Simulation summary

## chalcopyrite cadmium germanium arsenide
revPBE results
longitudinal speed of sound: 4.02 km/s
transverse speed of sound: 2.26 km/s
Debye temperature: 247 K
observed: longitudinal speed of sound 3.78 km/s, Debye temperature 257 K (chalcopyrite, 4.2 K, from elastic constants)

## 1T-NiTe2 [P-3m1]
RPBE results
longitudinal speed of sound: 2.72 km/s
transverse speed of sound: 1.43 km/s
Debye temperature: 143 K

## gamma-cuprous iodide [F-43m, #216]
revPBE results
longitudinal speed of sound: 3.10 km/s
transverse speed of sound: 1.63 km/s
Debye temperature: 174 K
observed: longitudinal speed of sound 2.797 km/s (zincblende, single crystal, 300 K, Hill average of single-crystal constants, ultrasonic pulse), Debye temperature 165 K (from elastic constants, from the elastic constants measured by Hanson et al.)

## rock salt europium(II) telluride [Fm-3m, #225]
LAK results
longitudinal speed of sound: 3.27 km/s
transverse speed of sound: 1.96 km/s
Debye temperature: 190 K
observed: Debye temperature 189 K (NaCl type, from elastic constants)

## Co2Al5 [P63/mmc, #194]
r2SCAN+rVV10 results
longitudinal speed of sound: 7.76 km/s
transverse speed of sound: 4.64 km/s
Debye temperature: 642 K
observed: Debye temperature 601 K (single crystal, calorimetric, relaxation calorimetry)

## CeCo3B2 [P6/mmm, #191]
DFT (LDA) results
longitudinal speed of sound: 6.79 km/s
transverse speed of sound: 3.75 km/s
Debye temperature: 568 K
observed: Debye temperature 278 K (calorimetric, specific heat)

## hcp cobalt
RPBE results
longitudinal speed of sound: 6.07 km/s
transverse speed of sound: 3.30 km/s
Debye temperature: 489 K
observed: longitudinal speed of sound 5.88 km/s (293 K), transverse speed of sound 3037 m/s (hcp, polycrystal), Debye temperature 445 K (calorimetric, low-temperature limit)

## potassium blue bronze (K3Mo10O30)
optB86b-vdW results
longitudinal speed of sound: 4.90 km/s
transverse speed of sound: 2.93 km/s
Debye temperature: 366 K
observed: K0.30MoO3 (alloy, C2/m): Debye temperature 320 K (calorimetric, low-temperature specific heat)

## chromium aluminum carbide MAX phase
rev-vdW-DF2 results
longitudinal speed of sound: 8.17 km/s
transverse speed of sound: 4.99 km/s
Debye temperature: 738 K
observed: longitudinal speed of sound 7550 m/s (211 MAX phase), transverse speed of sound 4.45 km/s (polycrystal, ultrasonic speeds of sound), Debye temperature 648 K (211 MAX phase, calorimetric)

## NdGaO3 [Pnma]
vdW-DF2 results
longitudinal speed of sound: 5.82 km/s
transverse speed of sound: 3.14 km/s
Debye temperature: 445 K
observed: Debye temperature 514.2 K (77 K, from elastic constants, ultrasonic elastic constants)

## C40 vanadium disilicide
DFT-r2SCAN results
longitudinal speed of sound: 9.21 km/s
transverse speed of sound: 5.84 km/s
Debye temperature: 824 K
observed: longitudinal speed of sound 8.76 km/s (by ultrasonic measurement), transverse speed of sound 5.54 km/s (by ultrasonic measurement), Debye temperature 660 K (calorimetric, low-temperature specific heat)

## C15 HfZn2 [Fd-3m, #227]
vdW-DF-cx results
longitudinal speed of sound: 4.41 km/s
transverse speed of sound: 2.44 km/s
Debye temperature: 322 K
observed: Debye temperature 289 K (cubic Laves phase, MgCu2 type, polycrystal, calorimetric, at 0 K, zero field)

## blue gold (AuIn2)
optB86b-vdW results
longitudinal speed of sound: 2.95 km/s
transverse speed of sound: 1.37 km/s
Debye temperature: 159 K
observed: Debye temperature 187 K (CaF2 type, calorimetric, from 1.4-4.2 K heat capacity, low-temperature calorimetry)

## cubic cobalt diselenide
PBE+D3 results
longitudinal speed of sound: 5.27 km/s
transverse speed of sound: 3.15 km/s
Debye temperature: 410 K
observed: Debye temperature 345 K (calorimetric, low-temperature specific heat)

## Li2MoO4 [R-3]
rev-vdW-DF2 results
longitudinal speed of sound: 4.74 km/s
transverse speed of sound: 2.38 km/s
Debye temperature: 329 K

## SrAuSi3 [I4mm, #107]
vdW-DF3-opt2 results
longitudinal speed of sound: 4.74 km/s
transverse speed of sound: 2.56 km/s
Debye temperature: 315 K
observed: Debye temperature 410 K (polycrystal, calorimetric, low-temperature specific heat)

## BiCuOSe (bismuth copper oxyselenide) [P4/nmm, #129]
SCAN results
longitudinal speed of sound: 3.80 km/s
transverse speed of sound: 1.92 km/s
Debye temperature: 246 K
observed: longitudinal speed of sound 3.29 km/s (polycrystal, 295 K, ultrasonic pulse-echo), transverse speed of sound 1.9 km/s (polycrystal, 295 K, ultrasonic pulse-echo), Debye temperature 243 K (from elastic constants)

## LaV2Al20 [Fd-3m]
r2SCAN+D3 results
longitudinal speed of sound: 7.50 km/s
transverse speed of sound: 4.49 km/s
Debye temperature: 583 K
observed: Debye temperature 430 K (CeCr2Al20-type cubic, powder, calorimetric, heat capacity)

## A15 Nb3Ge [Pm-3n]
DFT-PBEsol results
longitudinal speed of sound: 5.61 km/s
transverse speed of sound: 2.75 km/s
Debye temperature: 360 K
observed: longitudinal speed of sound 5.78 km/s (300 K), transverse speed of sound 2.9 km/s (300 K), Debye temperature 302 K

## Mn3Sn [P63/mmc, #194]
DFT-PBE results
longitudinal speed of sound: 4.71 km/s
transverse speed of sound: 2.57 km/s
Debye temperature: 347 K

## chalcopyrite zinc tin arsenide
MS2 results
longitudinal speed of sound: 4.38 km/s
transverse speed of sound: 2.47 km/s
Debye temperature: 277 K
observed: transverse speed of sound 2.49 km/s, Debye temperature 271 K (from data near 4 K, thermal conductivity)

## Yb [Fm-3m]
vdW-DF-cx results
longitudinal speed of sound: 2.79 km/s
transverse speed of sound: 1.11 km/s
Debye temperature: 105 K
observed: Yb (fcc, Fm-3m): longitudinal speed of sound 1820 m/s; Yb (α, P63/mmc): Debye temperature 118 K (from elastic constants, value at 0 K)

## rock salt zirconium monocarbide
MS2 results
longitudinal speed of sound: 8.39 km/s
transverse speed of sound: 5.13 km/s
Debye temperature: 718 K
observed: longitudinal speed of sound 8.24 km/s (298 K), Debye temperature 649 K (NaCl type, calorimetric)

## zinc blende indium(III) phosphide
DFT-PBE results
longitudinal speed of sound: 4.70 km/s
transverse speed of sound: 2.61 km/s
Debye temperature: 288 K
observed: longitudinal speed of sound 4.99 km/s, transverse speed of sound 3.1 km/s, Debye temperature 321 K